Zr2TaB6 (space group P6/mmm) by DFT (PBEsol) (remark: without LO-TO splitting) -> highest phonon wavenumber at q = 0 (without LO–TO splitting) 827 1/cm
L12 CrPd3 by rVV10 (remark: not the ground state; without LO-TO splitting) -> highest phonon wavenumber at q = 0 (without LO–TO splitting) 215 1/cm
InAlSe3 (space group Cc) by DFT (PBEsol) (remark: without LO-TO splitting) -> highest phonon wavenumber at q = 0 (without LO–TO splitting) 397 1/cm
MoPt2-type VPt2 by DFT (PBEsol) (remark: without LO-TO splitting) -> highest phonon wavenumber at q = 0 (without LO–TO splitting) 234 1/cm
LaHfTaO6 (space group P42nm) by r2SCAN meta-GGA (remark: without LO-TO splitting) -> highest phonon wavenumber at q = 0 (without LO–TO splitting) 817 1/cm
AuPbBi (space group F-43m) by PBEsol+SOC (remark: without LO-TO splitting) -> highest phonon wavenumber at q = 0 (without LO–TO splitting) 83 1/cm
AuSnSb2 (space group Cmmm) by HSE06 hybrid DFT (remark: without LO-TO splitting) -> highest phonon wavenumber at q = 0 (without LO–TO splitting) 136 1/cm
K3AuO2 (space group Ibam) by DFT-LDA (remark: without LO-TO splitting) -> highest phonon wavenumber at q = 0 (without LO–TO splitting) 513 1/cm
Nb2PdSi2 (space group Immm), +1.5% uniaxial strain along [100], other dimensions held by r2SCAN meta-GGA (remark: without LO-TO splitting) -> highest phonon wavenumber at q = 0 (without LO–TO splitting) 472 1/cm
Si4S7O (space group P1) by r2SCAN meta-GGA (remark: without LO-TO splitting) -> highest phonon wavenumber at q = 0 (without LO–TO splitting) 998 1/cm
Ba2CrSbO6 (space group Fm-3m), +1.5% biaxial strain in the (111) plane by PET-OMat-S (machine-learned potential) (remark: without LO-TO splitting) -> highest phonon wavenumber at q = 0 (without LO–TO splitting) 689 1/cm
ordered Cs1.5Rb0.5Te (space group P-4m2), biaxially strained by -1.5% in the (001) plane by vdW-DF3-opt1 (remark: without LO-TO splitting) -> highest phonon wavenumber at q = 0 (without LO–TO splitting) 87 1/cm
ordered AlI0.5Br0.5 (space group C2/m) by rVV10 (remark: without LO-TO splitting) -> highest phonon wavenumber at q = 0 (without LO–TO splitting) 480 1/cm
Au2HgGeTe4 (space group I-42m) by r2SCAN meta-GGA (remark: without LO-TO splitting) -> highest phonon wavenumber at q = 0 (without LO–TO splitting) 206 1/cm
PbO2 (space group Pnma) by DFT (PBEsol) (remark: without LO-TO splitting) -> highest phonon wavenumber at q = 0 (without LO–TO splitting) 534 1/cm; vs measured: PbO2 (P42/mnm): highest zone-centre phonon = 653 cm⁻¹ (Raman)
InAl3P3Sb (space group P3m1), lattice fixed to that of InAl3P3As by rVV10 (remark: without LO-TO splitting) -> highest phonon wavenumber at q = 0 (without LO–TO splitting) 467 1/cm
GeClBr (space group Pnma) by rVV10 (remark: without LO-TO splitting) -> highest phonon wavenumber at q = 0 (without LO–TO splitting) 263 1/cm
Mg7S2Se3Te2 (space group R3m) by DFT (PBEsol) (remark: without LO-TO splitting) -> highest phonon wavenumber at q = 0 (without LO–TO splitting) 381 1/cm
WAlS4 (space group Cmmm), sheared by +5.4% between the [100] and [001] axes by HSE06 hybrid DFT (remark: without LO-TO splitting) -> highest phonon wavenumber at q = 0 (without LO–TO splitting) 481 1/cm
HfNb2WO10 (space group P4mm) by DFT (PBEsol) (remark: without LO-TO splitting) -> highest phonon wavenumber at q = 0 (without LO–TO splitting) 992 1/cm
W2AuPd3 (space group Pmm2) by DFT (PBEsol) (remark: without LO-TO splitting) -> highest phonon wavenumber at q = 0 (without LO–TO splitting) 219 1/cm
KAuS (space group Cmcm) by MACE-MPA-0 (machine-learned potential) (remark: doubtful: it relaxed to a cell whose proportions differ from the given one's by over 8%; without LO-TO splitting) -> highest phonon wavenumber at q = 0 (without LO–TO splitting) 340 1/cm
MgZn5S5Se (space group P3m1) by PET-MAD-S 1.6 (machine-learned potential) (remark: without LO-TO splitting) -> highest phonon wavenumber at q = 0 (without LO–TO splitting) 400 1/cm
YAu (space group Cmcm) by PET-OMat-S (machine-learned potential) (remark: without LO-TO splitting) -> highest phonon wavenumber at q = 0 (without LO–TO splitting) 153 1/cm